DFT results

Calculations on Ga4PAs3 (R3m, no. 160) ((0001) in-plane biaxial strain of +1%) with GFN1-xTB (tight binding) yield an energy relative to the unstrained cell of 1.819 meV/atom and a mean in-plane stress, positive in tension of 1.214 GPa.

Calculations on LiGaSSe (I212121, no. 24) with SevenNet-0 (machine-learned potential) yield a lowest optical phonon at the zone centre (negative if imaginary) of 81.17 cm⁻¹.

With EAM (force field), we obtain for Fe2Co5Ni (P4/mmm, no. 123) (remark: without LO-TO splitting) a top optical phonon of 312 cm⁻¹.

Calculations on WPt (R-3m, no. 166) with DFT (PBEsol) yield a density of states within about 0.2 eV of the Fermi level of 0.849 states/eV per atom and a mean Fermi velocity of 6.090 10⁵ m/s.

Calculations on Ag2PbGeSe4 (I-4) (+1% uniaxial strain along [110]) with DFT (PBE) yield a volume of 29.8 Å³ per atom.

With PW91, we obtain for tetragonal Ruddlesden-Popper Sr3Hf2O7 ((001) in-plane biaxial strain of +1.6%) a mean electron mass of 0.51 electron masses.

Calculations on Al2GeSiO7 (Cm) with DFT (PBE) yield a computed band gap of 3.59 eV.

With DFT (LDA), we obtain for gamma-Si3N4 (Fd-3m) (remark: doubtful: it includes the strain energy of another functional's geometry) an energy relative to the P31c structure of 49.66 meV/atom.

Calculations on Mg2SnSiAs4 (I-4, no. 82) ((110) in-plane biaxial strain of -1%) with DFT (PBEsol) yield an energy relative to the unstrained cell of 1.541 meV/atom and a mean in-plane stress, positive in tension of -0.908 GPa.

Calculations on MnAs (Pnma) with MACE-MPA-0 (machine-learned potential) yield an energy of formation of -0.30 eV per atom. In the lab, MnAs (NiAs type, P63/mmc) shows a formation enthalpy of -57.7 kJ/mol (298 K).

With DFT (PBE), we obtain for ZrCo2NiGe4 (Pm, no. 6) a computed band gap of 0.00 eV.

Calculations on CuGaOTe (P3m1, no. 156) (at 4.5 GPa) with SCAN yield a density of states within about 0.2 eV of the Fermi level of 0.437 states/eV per atom and a mean Fermi velocity of 4.926 10⁵ m/s.

Calculations on MnSb (P63/mmc) with DFT (PBE) yield a density of states within about 0.2 eV of the Fermi level of 0.685 states/eV per atom, a spin polarisation near the Fermi level of -21.79 % and a largest spin moment on one atom of 2.931 μB. As measured, MnSb (P63/mmc) has an ordered moment of 3.3 μB (NiAs type, powder, for Mn, 293 K, magnetic form factor extrapolated to zero scattering vector, neutron diffraction).

With MACE-MPA-0 (machine-learned potential), we obtain for Mn2Ni2N (Cmmm, no. 65) a volume of 11.0 Å³ per atom.

Calculations on M'-yttrium tantalate (P2/c, no. 13) with PET-OMAD-S (machine-learned potential) yield a volume of 12.1 Å³ per atom. As measured, it has a volume of 12.22 Å³/atom (diffraction).

With r2SCAN+rVV10, we obtain for SiGe2C (P3m1, no. 156) a density of states within about 0.2 eV of the Fermi level of 0.393 states/eV per atom and a mean Fermi velocity of 7.842 10⁵ m/s.